Calculated properties

Within MACE-MPA-0 (machine-learned potential), Ba₂AlSnAs in P2₁/m is found to have a ΔE_f of -0.72 eV atom⁻¹.
RhCoZnSn in F4̄3m was studied in HSE06 (remark: doubtful), where its ΔE_f equals -0.42 eV atom⁻¹.
Within r2SCAN, HgS in Pmmn (remark: doubtful) is found to have a ΔE_f of -0.13 eV atom⁻¹. Experiment gives HgS (cinnabar, P3121) a formation enthalpy of -13.9 kcal/mol (red form).
Within r2SCAN+D3(BJ)-ATM, In2Al2BAs5 in R3m (remark: doubtful: it includes the strain energy of another functional's geometry) is found to have a ΔE_f of -0.21 eV atom⁻¹.
Within rev-vdW-DF2, KTaO₃ in R3̄ (remark: doubtful: it includes the strain energy of another functional's geometry) is found to have a ΔE_f of -2.82 eV atom⁻¹. Experimentally, KTaO3 (perovskite, Pm-3m) has a formation enthalpy of -1408 kJ/mol (powder, calorimetry).
Within r2SCAN, LiSr₄Ta₂NbO₁₂ in I4/mmm is found to have a ΔE_f of -3.19 eV atom⁻¹.
Within PET-OMat-S (machine-learned potential), CoPdSi in P4/nmm is found to have a ΔE_f of -0.55 eV atom⁻¹.
Within PBEsol, Ce2Ni2Sn in Immm is found to have a ΔE_f of -0.47 eV atom⁻¹.
Sc4Zr5 in I4/mmm was studied in HSE06 (remark: doubtful: it includes the strain energy of another functional's geometry), where its ΔE_f equals 0.05 eV atom⁻¹.
YSc₆N₇ in Immm was studied in SevenNet-0+D3(BJ) (machine-learned potential), where its ΔE_f equals -2.06 eV atom⁻¹.
Within LDA, Pb₂Sn₂SeTe₃ in C2/m (remark: doubtful: it includes the strain energy of another functional's geometry) is found to have a ΔE_f of -0.38 eV atom⁻¹.
Within HSE06, Y₃GeTe₂ in Immm (remark: doubtful: it includes the strain energy of another functional's geometry) is found to have a ΔE_f of -1.50 eV atom⁻¹.
Y₂RuF₂ in I4/mmm was studied in vdW-DF-C09 (remark: doubtful: it includes the strain energy of another functional's geometry), where its ΔE_f equals -2.44 eV atom⁻¹.
AgAlSeSO₈ in Cm was studied in MACE-MPA-0 (machine-learned potential), where its ΔE_f equals -1.46 eV atom⁻¹.
Within HSE06, YFe2BSi in I4mm (remark: doubtful: it includes the strain energy of another functional's geometry) is found to have a ΔE_f of -0.35 eV atom⁻¹.
Within r2SCAN, SrAu₂Cu in R3̄m is found to have a ΔE_f of -0.50 eV atom⁻¹.
Au₂Zn₃ in Fdd2 was studied in HSE06 (remark: doubtful: it includes the strain energy of another functional's geometry), where its ΔE_f equals -0.20 eV atom⁻¹.
Nb₂O₃ in R3̄ was studied in HSE06, where its ΔE_f equals -2.53 eV atom⁻¹.
Sc₅Ir₄In in P4/mmm was studied in HSE06 (remark: doubtful: it includes the strain energy of another functional's geometry), where its ΔE_f equals -1.11 eV atom⁻¹.
TiAl₅ in Cmmm was studied in PBEsol, where its ΔE_f equals -0.21 eV atom⁻¹.
VHf₂Se₆ in P3̄1m was studied in LDA (remark: doubtful: it includes the strain energy of another functional's geometry), where its ΔE_f equals -1.05 eV atom⁻¹.
Within r2SCAN+rVV10, Ru2Co3Al5 in P4/mmm is found to have a ΔE_f of -0.59 eV atom⁻¹.
ZrTiTa₂Ge₂ in Cmcm was studied in r2SCAN, where its ΔE_f equals -0.60 eV atom⁻¹.
Sr3Zn3SiGe2 in R32 was studied in PBEsol, where its ΔE_f equals -0.50 eV atom⁻¹.